compound, symmetry, case, method, remark, result, measured
IrNi5Zn6, Cmmm, "(010) surface, 18.3 Å film", r²SCAN, -, workfunction 4.79 eV, -
Y6GeTe3Se2, C2/m, "(010) surface, 6.2 Å film", r²SCAN, -, workfunction 2.69 eV, -
tetragonal BaFeP, "P4/nmm, tetragonal", "(100) surface, 5.7 Å film", GGA-PBEsol, -, workfunction 2.59 eV, -
hexagonal Nb4SnC2P, "P-6m2, hexagonal", -, GGA-PBEsol, -, mean atomic volume 14.4 Å³/atom, -
orthorhombic Ti5Te, "Cmmm, orthorhombic", "neutral O_i center, 36-atom cell", r²SCAN, -, DOS within ~0.4 eV of EF 1.095 states/eV per atom, -
cubic YScPd2, "Fm-3m, cubic", -, GGA-PBEsol, -, mean atomic volume 19.1 Å³/atom, -
trigonal NaAg2TlSe2, "P-3m1, trigonal", -, GGA-PBEsol, -, G_VRH 14.97 GPa; VRH Young's modulus 39.65 GPa; single-crystal elastic constant C11 91.04 GPa; single-crystal elastic constant C12 57.00 GPa; single-crystal elastic constant C13 23.34 GPa; single-crystal elastic constant C33 29.26 GPa, -
tetragonal Ti3Al, "I4/mmm, tetragonal", -, EAM (force field), -, mean atomic volume 17.2 Å³/atom, "Ti3Al (P63/mmc): volume = 16.72 Å³/atom (300 K, diffraction)"
monoclinic ScIn3S6, "P2_1/m, monoclinic", "(010) surface, 3.8 Å film", vdW-DF2, doubtful: it includes the strain energy of another functional's geometry, surface formation energy 0.15 J/m², -
monoclinic Ba3NF3, "P2_1/m, monoclinic", "(010) surface, 8.0 Å film", LDA, doubtful: it includes the strain energy of another functional's geometry, surface formation energy 0.78 J/m², -
monoclinic ordered SiS0.5Se1.5, "C2/m, monoclinic", -, MACE-MPA-0+D3(BJ) (machine-learned potential), -, E_form -0.50 eV atom⁻¹, -
Zr5S8, R-3m, "neutral S vacancy (4-fold site), 26-atom cell", r²SCAN, -, DOS within ~0.4 eV of EF 0.374 states/eV per atom, -
hexagonal Au2Sn3, "P6_3/mmc, hexagonal", "(0001) surface, 19.7 Å film", rev-vdW-DF2, -, workfunction 4.37 eV, -
CaPtPdIn, F-43m, "(110) surface, 4.7 Å film", r²SCAN, doubtful, DOS within ~0.2 eV of EF 0.302 states/eV per atom, -
monoclinic Ca3Sc2HfAs6, "C2/m, monoclinic", -, HSE, -, DOS within ~0.4 eV of EF 0.326 states/eV per atom, -
CaPtPdGa5, Imm2, "(100) surface, 9.8 Å film", OFR2, -, workfunction 4.07 eV, -